rev-vdW-DF2 run on monoclinic ScHfZr3 intermetallic (space group Cm) finished: D(E) averaged from about 0.4 eV below to about 0.4 eV above EF = 1.410 states/eV per atom, ScZr4–ScHf4 mixing energy (I4/m endmembers as reference) = -8.215 meV/atom
TM run on monoclinic rubidium thallium indium oxide Rb2TlInO4 (space group P2/m), +2% biaxial strain in the (010) plane finished: mean atomic volume = 17 Å³ per atom
LDA run on HfW2NbSi4 (space group Pm) (remark: doubtful: it includes the strain energy of another functional's geometry) finished: E_f = -0.4 eV atom⁻¹
PET-OMat-S (machine-learned potential) run on tetragonal indium scandium nitride InSc2N3 (space group I-4m2) (remark: without LO-TO splitting) finished: highest-frequency Γ mode without LO–TO splitting = 604 cm-1
M06-SX run on GaIn4N5 (space group Imm2) finished: calculated lowest direct bandgap = 0.977 eV [observed: Ga0.2In0.8N (alloy, P63mc): band gap 0.98 eV (film, 10 K, photoluminescence)]
PBEsol run on tetragonal Sc4SbS4 (space group I4/m) finished: minimum optical phonon frequency ω_min at the Γ point (imaginary modes negative) = 64.00 cm-1, phonon resistivity ρph perpendicular to c at T = 300 K = 47.71 micro-ohm cm, ρph(300 K) along c = 29.12 micro-ohm cm, total EPC strength λ = 0.258, electron mean free path (EMFP) at 300 K = 8.118 nm
r2SCAN run on HfTi2Pt4P4 (space group I-42m) finished: E_f = -0.9 eV atom⁻¹
HSE06 run on rhombohedral magnesium gallium hafnium oxide MgGa2HfO6 (space group R3) (remark: without LO-TO splitting) finished: highest-frequency Γ mode without LO–TO splitting = 696 cm-1
MEAM (force field) run on tetragonal Mn2Fe2Ni intermetallic (space group I4mm), +1% uniaxial strain along [001] (remark: without LO-TO splitting) finished: highest-frequency Γ mode without LO–TO splitting = 248 cm-1
r2SCAN run on TaNiAl2 (space group P4/mmm) finished: D(E) averaged from about 0.2 eV below to about 0.2 eV above EF = 0.433 states/eV per atom, average electron speed at the Fermi level = 4.486 10⁵ m/s, direction-averaged Drude plasma frequency = 4.745 eV, unscreened plasma energy in the basal plane = 4.958 eV, ωp ∥ c = 4.287 eV, directionally averaged resistivity–mean free path product = 12.27 10⁻¹⁶ Ω m²
optB88-vdW run on MgPt2In (space group I4/mmm), -3% biaxial strain in the (001) plane finished: D(E) averaged from about 0.2 eV below to about 0.2 eV above EF = 0.219 states/eV per atom, average electron speed at the Fermi level = 11.28 10⁵ m/s, elastic strain energy = 18.20 meV/atom, average in-plane stress (σxx + σyy)/2 (tensile > 0) = -6.376 GPa
AM05 run on hcp Ti, +2.4% biaxial strain in the (10-10) plane, other dimensions held finished: D(E) averaged from about 0.2 eV below to about 0.2 eV above EF = 1.206 states/eV per atom, average electron speed at the Fermi level = 2.576 10⁵ m/s, elastic strain energy = 13.73 meV/atom, average in-plane stress (σxx + σyy)/2 (tensile > 0) = 5.921 GPa
TM run on tetragonal lanthanum cobalt platinum arsenide LaCoPtAs2 (space group I-4m2) finished: D(E) averaged from about 0.4 eV below to about 0.4 eV above EF = 0.535 states/eV per atom, near-EF spin polarization = -11.77 %, largest local spin magnetic moment μ_spin = 1.315 μB
BEEF-vdW run on ScPtCuIn (space group F-43m) finished: E_f = -0.6 eV atom⁻¹
MACE-MPA-0 (machine-learned potential) run on Na2Li2HfO4 (space group C2/m) finished: bulk modulus B0 = 66 GPa
SevenNet-0 (machine-learned potential) run on PdSbAs (space group Pmn21), +0.8% biaxial strain in the (001) plane (remark: doubtful: it relaxed to a cell whose proportions differ from the given one's by over 8%) finished: mean atomic volume = 22 Å³ per atom
PBEsol run on monoclinic calcium zirconium titanium nitride Ca3Zr2TiN6 (space group C2/m) finished: θD from elastic constants = 747.7 K
PBEsol+U run on tetragonal LaLuCu2O2S2 (space group P4mm) finished: single-crystal elastic constant C13 = 62.22 GPa, single-crystal elastic constant C33 = 122.6 GPa, single-crystal elastic constant C44 = 8.92 GPa, Voigt-Reuss-Hill Poisson ratio ν_VRH = 0.370, aggregate compressional wave velocity VP = 4.244 km s⁻¹, S-wave velocity of the polycrystalline material = 1.930 km s⁻¹
MS2 run on TaPtAl (space group F-43m) finished: mean atomic volume = 18 Å³ per atom
PET-MAD-S 1.6 (machine-learned potential) run on rhombohedral rubidium rhodium sulfide RbRhS2 (space group R-3m) (remark: without LO-TO splitting) finished: highest-frequency Γ mode without LO–TO splitting = 317 cm-1
r2SCAN+rVV10 run on hexagonal WNi2 intermetallic (space group P6/mmm) finished: E_f = 0.0 eV atom⁻¹
HSE06 run on orthorhombic Ga5N3PAs (space group Imm2) finished: mean atomic volume = 15 Å³ per atom
MS-PBEl run on hexagonal strontium gold arsenide SrAuAs (space group P-6m2) finished: D(E) averaged from about 0.2 eV below to about 0.2 eV above EF = 0.253 states/eV per atom, average electron speed at the Fermi level = 3.776 10⁵ m/s
LDA run on cubic cobalt nitride Co4N (space group Pm-3m), +2.4% biaxial strain in the (001) plane, other dimensions held finished: magnetic moment = 1.2 μB per atom